At the AM05 level, Ru2PtAg (P3m1) (at 12 GPa) shows a theoretical bandgap of 0.00 eV.

Experiment gives Zr3AlC2 (P63/mmc) a density of 5.77 g/cm³ (theoretical density from lattice parameters) and a = 3.329, c = 20.011 Å (312 MAX phase, ceramic, XRD). According to DFT (PBEsol), Zr3AlC2 MAX phase (P63/mmc) has a density ρ of 5.768 g/cc, an average nearest-neighbor distance of 2.395 Å, a lattice parameter along the a axis of 3.304 Å, a length of lattice vector c of 19.78 Å and a mean first-shell distance ⟨R⟩ for the Zr site of 2.303 Å.

At the MACE-MPA-0 (machine-learned potential) level, TiBiFe2O6 (R3) (remark: not the ground state) shows an incompressibility of 124 GPa.

According to MACE-MPA-0 (machine-learned potential), MgGa2Sb2 (R-3m) has a stiffness matrix element C44 of 11.94 GPa.